Computed values

[DFT (r2SCAN)] Ba2ScBiPb2O9 [#65]: mean atomic volume = 15 Å³/atom
[PET-OMAD-S+D3(BJ) (machine-learned potential)] alpha-YSF [#129]: GH = 65.81 GPa, Young's modulus (Voigt–Reuss–Hill average) = 166.5 GPa, elastic modulus C11 = 194.9 GPa, elastic modulus C12 = 76.65 GPa, elastic modulus C13 = 80.99 GPa, elastic modulus C33 = 194.0 GPa
[HSE06+D3] Sn4HfS4Se6 [#156]: theoretical energy band gap = 1.4 eV
[SevenNet-l3i5 (machine-learned potential)] Sc3TiSn2N2 [#156], -1.6% biaxial strain in the (0001) plane: total energy per atom referenced to zero strain = 5.672 meV atom⁻¹, avg. in-plane stress (+ = tension) = -3.464 GPa
[SevenNet-l3i5+D3(BJ) (machine-learned potential)] La2CF2 [#166]: lowest optical phonon frequency at Γ (imaginary shown as negative) = 74.06 cm-1
[DFT-PBEsol] CeCu2Al3 [#191]: formation energy = -0.4 eV/atom
[DFT-PBEsol] TaNbAsBi [Cm]: mean atomic volume = 20 Å³/atom
[DFT (r2SCAN)] Y3Sc3C2 [#12], C2/m order with 50% unlike pairs: formation energy = -0.3 eV/atom
[MACE-MPA-0 (machine-learned potential)] NbMnIrAl [F-43m]: bulk modulus = 181 GPa
[TPSS] Sr2Ti3O8 [#12]: formation energy = -3.2 eV/atom
[DFT (r2SCAN)] LaY5Sc2O12 [#1]: median energy of optical excitations = 9.137 eV
[PET-MAD-S 1.6 (machine-learned potential)] Nb5Ag3 [#35]: formation energy = 0.1 eV/atom
[DFT (LDA)] TiMoN2 [#166]: average DOS within approximately ±0.2 eV of the Fermi level = 0.555 states/eV per atom, mean magnitude of the group velocity on the Fermi surface = 5.222 10⁵ m/s
[DFT-PBEsol] VPt2SSe5 [#156], on the lattice of TaPt2SSe5: average DOS within approximately ±0.2 eV of the Fermi level = 0.360 states/eV per atom, spin polarisation in the vicinity of the Fermi level = 64.36 %, largest atomic spin magnetic moment = 1.780 μB
[PET-OMat-S (machine-learned potential)] ordered Cs2AuAs0.5Sb0.5 [#38]: mean atomic volume = 41 Å³/atom
[hybrid DFT (HSE06)] B8 AlP, -1.5% biaxial strain in the (11-20) plane: theoretical energy band gap = 0.0 eV [experimental value: unstrained AlP (zincblende, F-43m): band gap 2.45 eV (298 K, indirect)]
[r2SCAN+D3(BJ)] orthorhombic SiS2, -1.5% biaxial strain in the (010) plane: mean atomic volume = 24 Å³/atom [experimental value: unstrained SiS2 (Ibam): volume 24.65 Å³/atom (diffraction)]
[PET-OMAD-S (machine-learned potential)] Cu3In2 [#12]: ΘD (elastic) = 261.5 K
[OFR2] Ba2AuCuAs2 [#187], at 8 GPa: average DOS within approximately ±0.2 eV of the Fermi level = 0.086 states/eV per atom
[DFT (LDA)] SrIn2CdCl6 [#146] (remark: doubtful: it relaxed to a cell whose proportions differ from the given one's by over 8%): theoretical energy band gap = 3.0 eV
[hybrid DFT (HSE06)] Ru7Ga3 [C2/m]: formation energy = -0.1 eV/atom
[DFT (r2SCAN)] Sn2MgO3 [Pmn21], +2% biaxial strain in the (001) plane, other dimensions held: mh* (harmonic average over directions) = 0.681 mₑ, median energy of optical excitations = 4.547 eV, total energy per atom referenced to zero strain = 2.781 meV atom⁻¹, avg. in-plane stress (+ = tension) = 1.379 GPa
[DFT-PBEsol] CaCu [#194]: GH = 13.71 GPa, Young's modulus (Voigt–Reuss–Hill average) = 35.90 GPa, elastic modulus C11 = 70.32 GPa, elastic modulus C12 = 35.77 GPa, elastic modulus C13 = 16.43 GPa, elastic modulus C33 = 33.36 GPa
[hybrid DFT (HSE06)] CaSiOSe2 [#19]: ΘD (elastic) = 295.6 K